Simulation summary

Crystal & Space group & System & experiment & Theory & Remark & Result \\
\hline
CoGaGe & No. 62 & Ir substitutional on Co, 1 in 8 & - & HSE & - & density of states within about 0.4 eV of the Fermi energy 0.323 states/eV per atom \\
Ni$_{5}$O$_{8}$ & No. 166 & Cl substitutional on O (3-fold site), 1 in 16 & - & HSE & - & total spin magnetic moment of the cell 9 μ_B; maximum site-projected spin moment 1.771 μ_B \\
MgYAlGe2 & P3m1 & Cu substituting for Ge (next to 1 Al, 3 Mg and 3 Y), 1 in 12 & - & BEEF-vdW & - & density of states within about 0.4 eV of the Fermi energy 0.274 states/eV per atom \\
AlAsIn$_{4}$Sb$_{4}$ & No. 44 & - & - & HSE & - & a 4.515 angstrom; b-axis lattice constant 4.515 angstrom; c 31.88 angstrom; density ρ 5.356 g/cm³; nearest-neighbor distance averaged over all atoms 2.740 angstrom; shortest interatomic distance d$_{min}$ 2.690 angstrom \\
AuIn$_{2}$La$_{3}$Mg$_{3}$ & No. 189 & - & - & GGA-PBEsol & - & average volume per atom 26.5 Å^3/atom \\
HgTe$_{4}$Zn$_{3}$ & No. 25 & - & - & HSE & - & hole effective mass (harmonic mean over directions) 0.224 m₀ \\
PbSeO4 & P21/c & (001) surface, 7.0 Å film & bulk PbSeO4 (P21/c): band gap 4.3 eV (powder, diffuse reflectance) & HISS+SOC & - & computed bandgap 5.32 eV \\
Bi$_{3}$Sb$_{2}$ScTe$_{9}$ & No. 156 & neutral Cu interstitial defect, 45-atom cell, from the pure elements & - & N12 & doubtful: it includes the strain energy of another functional's geometry & defect formation enthalpy ΔH$_{f}$ 0.47 eV \\